Mn2CdBr6 in P-31m
functional: r²SCAN+U+rVV10
magnetic moment: 0.00 μB per atom

Cu10Te4S13 in Cm, Mg substituting for Cu, 4b site (0.21, 0.25, 0.5), under growth conditions most favorable to the defect
functional: r²SCAN with HSE06 band edges
remark: further charges may be stable
formation energy with Fermi level at valence band top (charge +1): 0.07 eV
formation energy with Fermi level at valence band top (charge 0): 1.25 eV
formation energy with Fermi level at valence band top (charge -1): 2.60 eV

NiBaO2 in Cmcm, Cl substituting for O
functional: r²SCAN with HSE06 band edges
transition level above valence band (+1/0): 1.29 eV
transition level below conduction band (+1/0): 1.39 eV
transition level above valence band (0/-1): 2.02 eV
transition level below conduction band (0/-1): 0.66 eV

CuYBaS3 in Cmcm
functional: r2SCAN
energy above hull: 0.0 meV/atom
cohesive energy: 5.14 eV/atom
density: 4.61 g/cm³

SnZn2GeN4 in I-4, neutral vacancy on the N sublattice, N-rich
functional: r2SCAN
formation energy: 1.71 eV

ScAcF6 in R-3, H in an interstitial position
functional: r²SCAN with HSE06 band edges
transition level above valence band (+1/-1): 6.23 eV
transition level below conduction band (+1/-1): 2.81 eV

NbLi5O5(110) slab in C2/m, terminated by half a layer of O over 2 Li
functional: r2SCAN
filled surface states above valence top: 0.16 eV
tensile surface stress averaged over directions: 0.4 N/m

2H-copper scandium oxide
functional: r2SCAN
volume: 12.7 Å³ per atom
measured: volume 12.78 Å³/atom (11 K, diffraction)